formula & space group & system & functional & remark & result & expt. \\
\hline
silicon carbide (SiC) & P-6m2, hexagonal & - & GFN1-xTB (tight binding) & - & cell volume per atom 11.7 Å3/atom & SiC (51-layer polytype, R3m): volume 10.34 Å³/atom (diffraction) \\
Sn2Fe3Ti3 & P-6m2, hexagonal & - & MACE-MPA-0 (machine-learned potential) & - & Voigt–Reuss–Hill shear modulus 24.71 GPa; Hill-averaged Young's modulus 68.01 GPa; c11 136.7 GPa; c12 64.53 GPa; c13 66.76 GPa; c33 153.9 GPa & - \\
rhombohedral potassium niobate & R3m, rhombohedral & biaxially strained by +1.6% in the (0001) plane, cell otherwise fixed & DFT (LDA) & without LO-TO splitting & highest Γ-point phonon frequency 542 cm-1 & unstrained KNbO3 (R3m): highest zone-centre phonon 600 cm⁻¹ (A1(TO) frequency) \\
InYB2N4 & Cm, monoclinic & - & DFT (r2SCAN) & doubtful & directionally averaged hole effective mass (harmonic mean) 1.311 m0 & - \\
CsCl-type cesium iodide & - & at a pressure of 4 GPa & DFT (r2SCAN) & - & Tm 1970 K & CsI (simple cubic, Pm-3m) at ambient pressure: melting point 621 °C \\
nickel chromite (NiCr2O4) & Fd-3m, cubic & under biaxial strain of +3% in the (001) plane & optB88-vdW & - & density of states within about 0.4 eV of the Fermi energy 0.477 states/eV per atom; degree of spin polarisation around EF 99.27 %; highest spin magnetic moment among all atomic sites 2.645 Bohr magnetons & unstrained NiCr2O4 (Fddd): ordered moment 1.83 μB (for Ni, 2 K, neutron powder diffraction) \\
Sn5Ge & F222, orthorhombic & under biaxial strain of -2% in the (001) plane & DFT-PBE & - & theoretical band gap Eg 0.00 eV & - \\
TiCa3CAs2 & P-6m2, hexagonal & - & SevenNet-l3i5 (machine-learned potential) & doubtful: it relaxed to a cell whose proportions differ from the given one's by over 8% & formation enthalpy -0.51 eV per atom & - \\
monoclinic barium bismuthate & C2/m, monoclinic & - & DFT-PBE & - & unit cell dimension a 10.75 Å; lattice parameter b 6.213 Å; unit-cell edge length c 6.263 Å; theoretical density 7.670 g cm⁻³; average nearest-neighbour interatomic distance 2.287 Å; conventional unit cell angle β 125.3 degrees & a = 6.182, b = 6.136, c = 8.663 Å (monoclinic distorted perovskite, ceramic, 300 K, X-ray powder diffraction, on the paper's own axes); BaBiO3 (orthorhombic): density 7.88 g/cm³ \\
TeMoO6 & P4mm, tetragonal & - & DFT-PBEsol & - & CBM effective mass 0.34 m0 & - \\
CoMgO2 & R-3m, rhombohedral & - & DFT-PBEsol & - & formation enthalpy -1.72 eV per atom & - \\
SnSi2N4 & Imma, orthorhombic & - & PBE0@PBE & - & theoretical band gap Eg 3.72 eV & - \\
MoW6Ta & P2/m, monoclinic & - & DFT-PBE & - & density of states within about 0.2 eV of the Fermi energy 0.425 states/eV per atom & - \\
SnGe & Pmma & - & DFT-PBEsol & - & cell volume per atom 28.6 Å3/atom & - \\
YAlO3 & R-3 & +1.5% biaxial strain in the (0001) plane & vdW-DF-cx & doubtful: it includes the strain energy of another functional's geometry & strain-induced change in total energy 0.433 meV atom⁻¹ & - \\
Nb2TiN3 & P-3m1, trigonal & - & PET-OMAD-S (machine-learned potential) & without LO-TO splitting & highest Γ-point phonon frequency 592 cm-1 & - \\